formula & space group & system & method & remark & result & lab value \\
\hline
Pt2VS3Se3 & P3m1 & - & rVV10 & - & V/N 20.4 Å^3/atom & - \\
HfMoNiSi2 & I-4m2 & on the lattice of HfCoNiSi2 & PET-OMat-S (machine-learned potential) & without LO-TO splitting & highest optical phonon frequency at Γ 657 cm-1 & - \\
SnZnLiNaSe4 & Pc & on the lattice of NaLiZnGeSe4 & GGA-PBEsol & - & lowest optical phonon frequency at Γ (imaginary shown as negative) 29.90 cm-1; average high-frequency dielectric constant 5.934; directionally averaged long-wavelength refractive index 2.436 & - \\
AgNbHf2 & P4/mmm & - & rev-vdW-DF2 & - & average DOS within approximately ±0.2 eV of the Fermi level 0.976 states/eV per atom; ⟨v_F⟩ 3.688 10⁵ m/s & - \\
Pd2Pt & I4/mmm & - & revTPSS & - & average DOS within approximately ±0.2 eV of the Fermi level 2.071 states/eV per atom; ⟨v_F⟩ 2.858 10⁵ m/s & - \\
sanmartinite (WZnO4) & - & - & GGA-PBEsol & - & theoretical minimum direct band gap 2.894 eV & - \\
SnCdSe2 & P4/mmm & - & HSE06 & - & E_form -0.48 eV/atom & - \\
MoW2GeC4 & P3m1 & +1% biaxial strain in the (11-20) plane & PET-OMat-S (machine-learned potential) & - & lowest optical phonon frequency at Γ (imaginary shown as negative) 49.64 cm-1 & - \\
MnNi2Co & R-3m & - & rev-vdW-DF2 & - & total magnetic moment per atom 1.27 μB/atom & - \\
ReHfSi & P-62m & - & PET-OMAD-S (machine-learned potential) & - & V/N 15.5 Å^3/atom & - \\
RhNaCs2Cl6 & Fm-3m & - & r²SCAN & - & V/N 27.2 Å^3/atom & - \\
rutile SnO2 & P42/mnm & +1.5% biaxial strain in the (100) plane, other dimensions held & rigid-ion Morse (force field) & - & lowest optical phonon frequency at Γ (imaginary shown as negative) 167.4 cm-1 & - \\
PdCa2Si & Amm2 & - & rev-vdW-DF2 & - & average DOS within approximately ±0.2 eV of the Fermi level 0.618 states/eV per atom; ⟨v_F⟩ 4.124 10⁵ m/s & - \\
K3ScCl6 & R-3 & - & GGA-PBEsol & doubtful & electron band mass 5.37 m_e & - \\
AlMoNb & Imma & - & PET-OMat-S (machine-learned potential) & - & Hill-averaged shear modulus G_H 85.61 GPa; Young's modulus (Voigt–Reuss–Hill average) 220.9 GPa; Poisson's ratio ν_H in the Hill approximation 0.290; polycrystalline longitudinal elastic wave velocity v_l 6.341 km/s; transverse elastic wave velocity in the polycrystal 3.448 km/s; θ_D^el 449.0 K & - \\
delafossite AgInO2 & R-3m & +1.6% biaxial strain in the (11-20) plane, other dimensions held & HSE06 & - & theoretical minimum direct band gap 2.385 eV & unstrained AgInO2 (3-layer polytype, R-3m): smallest direct gap 3.0 eV (powder, diffuse reflectance) \\